First-principles data

Task: estimate the r²SCAN+rVV10 result for orthorhombic ScIn2S4 [Imma, orthorhombic] (temperature: 700, phases: crystal).
Answer: DFT-MD volume of the crystalline solid at 700 K 23.77 A^3/atom

Task: estimate the r²SCAN+rVV10 result for monoclinic P2S3 [P21/c, monoclinic] (temperature: 300).
Answer: r2SCAN BTE lattice thermal conductivity along c at 300 K 9.11 W/m-K

Task: estimate the r2SCAN result for Nb2O3F3 [R-3m].
Answer: modulus of rigidity (G) 66 GPa and Young's modulus of elasticity 172 GPa

Task: estimate the r²SCAN+rVV10 result for orthorhombic GeSiO4 [Cmmm, orthorhombic].
Answer: net spin moment 0.00 μ_B/atom

Task: estimate the PBEsol result for trigonal Na2Li2Cu3Ge2C6 [P-3m1, trigonal].
Answer: density 3.70 g/cm3, E_hull (compound itself excluded from the hull) 29 meV per atom and N(EF) 0.19 per eV per atom

Q: What does PBEsol give for B1 CaPo?
A: The ΔEf is -1.38 eV per atom.

Q: What does Meep, on r²SCAN with the gap of HSE06 give for hexagonal Ni2FeS3 [P63/mcm, hexagonal]?
A: The wire-grid PER at 193 nm is 38.1 dB and the wire-grid transmittance T at λ = 193 nm is 29 %.

Task: estimate the r2SCAN result for a (02-21) slab of trigonal Ni2Be2P [P-3m1, trigonal] (without spin polarization).
Answer: vacuum work function 4.99 eV

Q: What does r2SCAN give for a (001) slab of monoclinic AgGeSbSe3 [P21/c, monoclinic] (remark: perhaps lowered by a distortion)?
A: The surface energy is 0.16 J/m^2.

Q: What does PBEsol give for monoclinic Ca2Mo2C3 [C2/m, monoclinic]?
A: The bulk elastic modulus is 106 GPa.

Q: What does r²SCAN+rVV10 give for monoclinic In4Ge4Si4AsP3 [Cm, monoclinic]?
A: The density is 4.57 g/cm3, the E_hull (compound itself excluded from the hull) is 28 meV per atom and the cohesive energy is 3.89 eV per atom.

Task: estimate the PBEsol result for rhombohedral Sc3BN [R-3m, rhombohedral] (remark: the magnetic order is undecided).
Answer: maximum local magnetic moment 0.34 μ_B, μ_0M_s 0.03 T, unsigned degree of spin polarisation at EF 3 % and energetic preference for ferromagnetism over the lowest-lying alternative ordering 0.0 meV per magnetic atom

Q: What does Boltzmann equation in r²SCAN+rVV10 give for rhombohedral SrAl2Ge2As2 [R-3m, rhombohedral] (temperature: 300)?
A: The lattice thermal conductivity (κxx + κyy + κzz)/3 at 300 K (r2SCAN, BTE) is 14.58 W/m-K, the lattice thermal conductivity along the least conductive direction at 300 K (dispersion-corrected r2SCAN) is 10.55 W/m-K, the ratio of the largest to the smallest principal lattice thermal conductivity at 300 K in r2SCAN with van der Waals interactions is 1.6, the mean fractional phonon linewidth ⟨Γ/ω⟩ at T = 300 K from vdW-corrected r²SCAN is 0.6 % and the ratio of coherence conductivity κc to total lattice thermal conductivity κL at 300 K (BTE with the r2SCAN functional) is 1.00 %.

Task: estimate the r2SCAN result for orthorhombic Zr2O3S [Pcca, orthorhombic].
Answer: density 5.82 g/cm3, E_hull (compound itself excluded from the hull) 36 meV per atom and cohesive energy 7.04 eV per atom

Task: estimate the DD-RSH-CAM with spin-orbit coupling result for trigonal AlSnPO6 [P312, trigonal].
Answer: calculated band gap Eg 5.82 eV

Q: What does Boltzmann equation in the hybrid HSE06 give for rhombohedral BaCo2(AsO4)2 [R-3, rhombohedral] (remark: without scattering by spins)?
A: The κL,max/κL,min at 300 K (HSE06, BTE) is 2.19, the lowest directional lattice thermal conductivity at 300 K from the Boltzmann transport equation with HSE06 is 1.04 W/m-K and the directionally averaged HSE06 κL at 300 K is 1.9 W/m-K.

Task: estimate the r2SCAN result for rhombohedral BaSr3In5Ga3Ge15 [R3, rhombohedral].
Answer: density 5.53 g/cm3, E_hull (compound itself excluded from the hull) 36 meV per atom and cohesive energy 3.48 eV per atom

Q: What does r2SCAN give for a (101) slab of monoclinic Gd2CoOsB4 [P21/m, monoclinic]?
A: The vacuum work function is 2.28 eV.

Task: estimate the Boltzmann equation in PET-MAD, on a structure that the potential relaxed and DFT didn't result for rhombohedral Ba3Lu4O9 [R3, rhombohedral] (temperature: 300).
Answer: MLIP-BTE ⟨κ_lat⟩ at 300 K 1.49 W/m-K, phonon thermal conductivity in the direction of highest conductivity at 300 K from Boltzmann transport calculations with an ML potential 1.64 W/m-K, phonon thermal conductivity κph in the direction where it is lowest, from the Boltzmann equation with an ML potential at 300 K 1.41 W/m-K, lattice thermal conductivity anisotropy ratio κ_max/κ_min at 300 K (BTE, machine-learned potential) 1.17, average isotopically pure lattice thermal conductivity at 300 K (BTE, machine-learning potential) 1.49 W/m-K and mean relative phonon linewidth at 300 K (BTE, machine-learning potential) 5.62 %

Task: estimate the r2SCAN result for a (301) slab of triclinic Zn12GaAl3Sb8Te10 [P1, triclinic] (remark: may be polar).
Answer: surface energy 0.50 J/m^2

Task: estimate the r2SCAN result for cubic SnSe2 [Fd-3m, cubic] (temperature: 300).
Answer: r2SCAN BTE lattice thermal conductivity along c at 300 K 3.68 W/m-K
Experiment gives SnSe2 (P-3m1) a thermal conductivity of 0.9 W/(m K) (single crystal, along c, 300 K, laser flash).

Task: estimate the HSE06 result for rhombohedral LiRuO3 [R3c, rhombohedral].
Answer: calculated min. direct gap 1.81 eV

Q: What does r2SCAN give for monoclinic Sr3Nb4O8Te [P21/m, monoclinic]?
A: The modulus of rigidity (G) is 57 GPa and the Young's modulus of elasticity is 148 GPa.

Q: What does a learned potential, harmonic, on a structure that the potential relaxed and DFT didn't give for orthorhombic Na2MgMnF6 [Pna21, orthorhombic]?
A: The MLIP-predicted lowest ω_opt(Γ) (< 0 if imaginary) is 59 cm-1, the ω_max(Γ) (MLIP, no LO-TO splitting) is 528 cm-1, the minimum phonon frequency over cell-doubling q-points with a machine-learned interatomic potential (negative values denote imaginary frequencies) is 46 cm-1, the largest imaginary phonon frequency from a machine-learning potential (given as negative, 0 if none) is 0 cm-1, the upper limit of the phonon spectrum predicted by an ML potential is 548 cm-1 and the average phonon frequency from a machine-learning interatomic potential is 258 cm-1.